compound  space group  system  method  remark  result  observed
γ′-Ni3Al  Pm-3m  -  HSEsol  -  Debye temperature θD 533 K  Debye temperature 438 K (single crystal, from elastic constants, from elastic moduli, Leibfried method)
AuCl3  P21/c  -  revPBE  it relaxed far from the starting structure  average volume per atom 52.8 Å^3/atom  volume 26.81 Å³/atom (diffraction)
RbBiGeS4  P21/c  on the r2SCAN+rVV10 structure  LC-ωPBE  -  calculated bandgap 7.02 eV  RbBiGeS4 (monoclinic): band gap 2.23 eV
A15 Nb₃Sn  Pm3̄n  -  optB86b-vdW  -  effective isotropic shear modulus μ 33.7 GPa; E (polycrystalline average) 95.0 GPa; isotropic Poisson ratio ν 0.408; stiffness matrix element C11 230 GPa; stiffness matrix element C12 144 GPa; stiffness matrix element C13 144 GPa  Young's modulus 130 GPa (A15, polycrystal, 300 K, reacted layer, about 1-2 at.% Cu, slightly Sn-poor, vibrating reed), C11 253.8 GPa (single crystal, 300 K, 24.5 at.% Sn, ultrasonic), C12 112.4 GPa (A15, single crystal)
monoclinic BaIn₂O₄  P2₁/c  r2SCAN-optimized structure  an optimally tuned hybrid with spin-orbit coupling  -  calculated bandgap 3.28 eV  band gap 2.8 eV (monoclinic, powder, diffuse reflectance)
body-centered cubic Rb  -  -  r2SCAN+rVV10  -  average volume per atom 91.8 Å^3/atom  volume 88.23 Å³/atom (77 K, diffraction)
α-CuInSe₂  -  -  SCAN  -  bulk elastic modulus 62 GPa  bulk modulus 75 GPa
EuSe2  I4/mcm  -  r²SCAN  -  average volume per atom 25.9 Å^3/atom  -
orthorhombic La₄Ni₃O₁₀  Cmce  -  r2SCAN+D3  -  formation enthalpy -2.73 eV per atom  -
cubic CdIn₂S₄  Fd3̄m  -  PBEsol  -  unit-cell parameter a 10.850 Å  a = 10.797 Å (spinel)
CaFeSi2O6  C2/c  -  r2SCAN+rVV10  in its own antiferromagnetic order  magnetic moment per atom 0.00 μ_B/atom  -
orthorhombic CuSe₃Br  Pmna  -  revTPSS, Reuss's bound, as under hydrostatic pressure  -  bulk elastic modulus 8 GPa  -